With DFT (PBE), we obtain for Y2O3 [R-3c] a cell parameter a of 5.792 Å, a lattice parameter c of 15.15 Å, a density of 5.110 g/cc, a mean nearest-neighbor separation of 2.240 Å and a mean nearest-neighbour (NN) distance of yttrium for a coordination number of 6 of 2.300 Å. Experimentally, Y2O3 (cubic, Ia-3) has a density of 5 g/cm³ (theoretical density, X-ray and pycnometer).

With DFT-LDA, we obtain for platinum-site cobalt (CoPt) in fluorite-type PtGa2 [Fm-3m] (1 in 8) (remark: doubtful) a density of states within about 0.4 eV of the Fermi energy of 0.462 states/eV per atom.

With DFT (PBE), we obtain for Fe3Co4Ni5 [Pmmm] a cell parameter a of 3.533 Å, a b-axis length of 3.579 Å and a lattice parameter c of 10.54 Å.

Calculations on ZrTi2V2N5 [Immm] with SCAN (remark: doubtful: it includes the strain energy of another functional's geometry) yield an E_f of -1.60 eV per atom.

Calculations on a neutral aluminum-site vacancy (VAl) (10-fold site) in ThPd4Al8 [C2/m] (26-atom cell, from the pure elements) with r2SCAN meta-GGA yield a formation energy E_f of 1.72 eV.

With DFT (PBE), we obtain for a (1 1 0) slab of rutile TiO2 [P4_2/mnm] (9.7 Å film) a VBM depth below vacuum of 7.49 eV. In experiments on it, the ionisation energy is 8.2 eV ((110) face).

With r2SCAN meta-GGA, we obtain for cubic InN a cell parameter a of 5.005 Å. When InN (F-43m) is measured, a = 4.98 Å (cubic, 300 K).

Calculations on Ga4Te2SeS [P3m1] with r2SCAN+rVV10 (remark: doubtful: it includes the strain energy of another functional's geometry) yield an E_f of -0.52 eV per atom.

Calculations on a neutral sodium-site vacancy (VNa) (site 3 of 3) in Na5ReO6 [C2/m] (36-atom cell, from the pure elements) with rSCAN (remark: doubtful: it includes the strain energy of another functional's geometry) yield a formation energy E_f of 4.22 eV.

Calculations on an isolated sheet of AlGa3TeSeS2 with r2SCAN meta-GGA yield a mean nearest-neighbor separation of 2.416 Å, a height difference Δz between the highest and lowest atoms of 4.859 Å, a cell parameter a of 3.760 Å, a b-axis length of 6.498 Å, a mean nearest-neighbour (NN) distance of gallium for a coordination number of 4 of 2.479 Å and a mean nearest-neighbour (NN) distance of aluminum for a coordination number of 4 of 2.378 Å.

With DFT (PBE), we obtain for InCu3O2 [R-3m] a density of states within about 0.4 eV of the Fermi energy of 0.080 states/eV per atom.

Calculations on an isolated sheet of Ge4TeSe3 with HSE06@PBE yield a computed band gap E_g of 1.44 eV.

With DFT (PBE), we obtain for the (100) surface of Ni3Sn [Pmmn] (8.6 Å film) a work function of 4.71 eV.

Calculations on cobalt-site manganese (MnCo) in B20 CoSi [P2_13] (1 in 16) with MACE-MPA-0 (machine-learned potential) yield a substitution energy E_sub of 0.30 eV.

With DFT (PBE), we obtain for a (0 1 0) slab of Pt2GeSi [P2_1/m] (5.5 Å film) a work function of 4.75 eV.

Calculations on a (1 0 0) slab of Pt2Si [I4/mmm] (3.9 Å film) with DFT (PBE) yield a work function of 5.41 eV. Experiment gives Pt2Si (I4/mmm) a work function of 5.6 eV (approximate mid-value of reported values).